DFT results

- V2FeAl in F-43m: DFT-r2SCAN mean atomic volume 13 Å^3/atom
- SrFe4O7 in C2/c: r²SCAN+U mean atomic volume 15 Å^3/atom
- NaSrBe2Ni6ScAl13O36 in Pm: DFT-r2SCAN mean atomic volume 9 Å^3/atom
- copper germanate (CuGeO3) in Pnma: r²SCAN+U+rVV10 mean atomic volume 10 Å^3/atom; vs measured: CuGeO3 (Pmma): volume = 11.98 Å³/atom (diffraction)
- Ni4Pd in I4/mmm: r²SCAN+rVV10 mean atomic volume 11 Å^3/atom
- Pd3Te2 in R32: DFT-r2SCAN mean atomic volume 22 Å^3/atom
- Zr2SiO6 in C2: DFT-r2SCAN mean atomic volume 11 Å^3/atom
- hexagonal Cr5Si3 in P63/mcm: DFT-r2SCAN mean atomic volume 12 Å^3/atom; vs measured: Cr5Si3 (I4/mcm): volume = 12.18 Å³/atom (diffraction)
- Sc3MgPtP5 in P3m1: r²SCAN+rVV10 mean atomic volume 18 Å^3/atom
- Cu2Be2O5 in Pm: DFT-r2SCAN mean atomic volume 9 Å^3/atom
- La3NiO4 in P4/mmm: DFT-r2SCAN mean atomic volume 20 Å^3/atom
- KAl3Si in I4mm: DFT-r2SCAN mean atomic volume 21 Å^3/atom
- Y2TaS5 in R-3m: r²SCAN+rVV10 mean atomic volume 23 Å^3/atom
- K2InGaO4 in I-4: DFT-r2SCAN mean atomic volume 16 Å^3/atom
- NaLi2Ti3H3F18 in P1: r²SCAN0 mean atomic volume 13 Å^3/atom
- Pr2B4O8ICl in P1: r²SCAN+rVV10 mean atomic volume 14 Å^3/atom